Calculated properties

TiSi3O8 in P2/m
functional: DFT (r2SCAN)
a-axis length: 4.285 Å
length of lattice vector b: 2.732 Å
lattice constant c: 8.650 Å
density ρ: 4.265 g/cm³
⟨dNN⟩: 1.797 Å
angle between the a and c axes of the conventional cell: 90.11 degrees

ZrS3 in Cmcm, +1% uniaxial strain along [001]
functional: EV93
mh* (harmonic average over directions): 1.199 m₀
lab value: unstrained ZrS3 (P21/m): hole mass = 0.87 m_e (along b, nano-ARPES)

Fe2Pt5Ni2Si in P4/mmm
functional: DFT (r2SCAN)
remark: doubtful: it includes the strain energy of another functional's geometry
ΔHf: -0.22 eV/atom

TiRuRhAl in F-43m
functional: RPA@r²SCAN
ΔHf: -0.98 eV/atom

Pt3Pd2Cu in P-3m1, at 9 GPa
functional: revTPSS
near-Fermi-level density of states (DOS, window half-width ≈ 0.2 eV): 1.412 states/eV per atom

AgAu2InBi2 in P-4m2
functional: hybrid DFT (HSE06)
near-Fermi-level density of states (DOS, window half-width ≈ 0.2 eV): 0.289 states/eV per atom

Ti3VO8 in Immm
functional: DFT (r2SCAN)
largest on-site spin moment: 0.853 μB

PtCuAl2 in Imm2
functional: MACE-MPA-0 (machine-learned potential)
arithmetic mean of the Voigt and Reuss shear moduli: 52.05 GPa
VRH-averaged elastic modulus E: 139.1 GPa
νH: 0.336
longitudinal sound velocity vl (polycrystalline): 4.808 km s⁻¹
aggregate shear-wave velocity VS: 2.391 km s⁻¹
θD from the mean sound velocity: 329.5 K

stannite-type Cu2MnSnS4
functional: DFT-PBEsol
cell volume per atom: 19.6 Å³/atom

Pr2O2S in P-3m1
functional: DFT-PBEsol
net magnetization: 0.80 μ_B/atom

Tl2MnSiS4 in I-42m
functional: DFT (r2SCAN)
cell volume per atom: 24.0 Å³/atom

LuLiSn2 in P4/nmm
functional: optB88-vdW
near-Fermi-level density of states (DOS, window half-width ≈ 0.2 eV): 0.528 states/eV per atom

Bi2Se in P-3m1
functional: PET-OMat-S+D3(BJ) (machine-learned potential)
cell volume per atom: 31.1 Å³/atom

delta-MoN in P63mc, at 10 GPa
functional: LDA (VWN)
near-Fermi-level density of states (DOS, window half-width ≈ 0.4 eV): 0.390 states/eV per atom

Ti3S in P6322, on the lattice of Zr3S
functional: hybrid DFT (HSE06)
theoretical Eg: 0.00 eV
lab value: unstrained Ti3S (phase not stated): band gap = 0 eV (metallic, no gap)

LiLuNiPb in F-43m
functional: MACE-MPA-0+D3(BJ) (machine-learned potential)
cell volume per atom: 16.6 Å³/atom